formula	space group	case	functional	result	experimental value
cubic AgTe₃	Im3̄m, no. 229	uniaxial strain ε = -0.75% along [111]	MACE-MPA-0 (machine-learned potential)	volume per atom 29 Å^3/atom	unstrained AgTe3 (R3m): volume = 28.44 Å³/atom (diffraction)
hexagonal CGeSi₂	P6₃mc, no. 186	(0001)-plane biaxial strain: +4.5%	DFT-PBE	D(EF) 0.166 states/eV per atom; total energy per atom referenced to zero strain 36.61 meV atom⁻¹; ⟨σ∥⟩ (tension positive) 8.259 GPa	-
Sn2STe	-	sheet, +2% biaxial strain in its plane	LAK	theoretical electronic band gap 1.0 eV	-
trigonal ordered Cd₀.₅Zn₀.₅O	P3m1, no. 156	+1.5% equibiaxial strain in (0001), other strain components zero	revPBE	total energy per atom referenced to zero strain 4.650 meV atom⁻¹; ⟨σ∥⟩ (tension positive) 3.083 GPa	-
LiBi	P4/mmm	-	DFT-PBE	Fermi-surface average of vF 13.69 10⁵ m/s	-
tetragonal AgH₈Li₃N₄	I4̄, no. 82	(001)-plane biaxial strain: -1.5%	MACE-MPA-0+D3(BJ) (machine-learned potential)	total energy per atom referenced to zero strain 0.685 meV atom⁻¹; ⟨σ∥⟩ (tension positive) -0.852 GPa	-
tetragonal ordered Hf₀.₅Zr₀.₅O₂	P4̄m2, no. 115	(001)-plane biaxial strain: -1.6%	DFT-PBE	lowest q = 0 optical phonon frequency ν_opt (minus sign if imaginary) 90.80 cm-1; mean clamped-ion dielectric constant 5.239; polarization-averaged long-wavelength refractive index 2.289; ne − no -0.101	-
TaPtSe4	P2/m	at 1 GPa	PBE+D3(BJ)	longest Ta–neighbour distance in the first coordination sphere 2.602 angstrom; volume change -2.379 %	-